Computed values

At the PET-OMAD-S (machine-learned potential) level, Cd₂ZnSe₃ (No. 156) ((112̄0) plane strained biaxially by +1.5%) shows an atomic volume of 26.6 Å3/atom.
According to PBE+U, EuSr₃Ta₂O₉ (No. 164) has an atomic volume of 15.7 Å3/atom.
At the MACE-MPA-0 (machine-learned potential) level, GeSi₂ (No. 119) ((001) plane strained biaxially by +0.5%) shows an atomic volume of 21.4 Å3/atom.
According to r2SCAN+rVV10, AsSbSTe₂ (No. 160) (external pressure of 2 GPa) has an atomic volume of 26.3 Å3/atom.
According to rigid-ion Morse (force field), Ba₄ZrSnO₈ (No. 12) has an atomic volume of 16.7 Å3/atom.
At the PBEsol level, CABB (No. 123) (P4/mmm atomic arrangement with 67% mixed pairs) shows an atomic volume of 35.4 Å3/atom.
At the PBE level, Mn2SbP4 (Pnma) shows an atomic volume of 15.0 Å3/atom.
At the r2SCAN level, Sc3TiO6 (P-62m) shows an atomic volume of 14.2 Å3/atom.
At the SevenNet-0 (machine-learned potential) level, Cu₆AlSn (No. 25) (+1.5% strain applied along the [001] axis) shows an atomic volume of 13.5 Å3/atom.
At the r2SCAN level, InGaSeTe (No. 123) shows an atomic volume of 25.8 Å3/atom.
At the SevenNet-l3i5 (machine-learned potential) level, ordered AlP₀.₅As₀.₅ (No. 160) ((0001) plane strained biaxially by +0.5%) shows an atomic volume of 22.2 Å3/atom.
At the PBEsol level, NbMoN₂ (No. 187) (external pressure of 5 GPa) shows an atomic volume of 10.0 Å3/atom.
At the PBEsol level, PbCdSeTe (No. 160) shows an atomic volume of 27.4 Å3/atom.
According to PET-OMAD-S (machine-learned potential), ScTaNb₂Mn₂ (No. 44) (external pressure of 5 GPa) has an atomic volume of 15.4 Å3/atom.
According to LDA, 2H-tin(IV) sulfide (external pressure of 3 GPa) has an atomic volume of 20.4 Å3/atom.
When unstrained LiNbO3 (R3c) is measured, the volume is 10.55 Å³/atom (diffraction). According to PBEsol, LN (No. 12) (-0.8% strain applied along the [010] axis) has an atomic volume of 11.9 Å3/atom.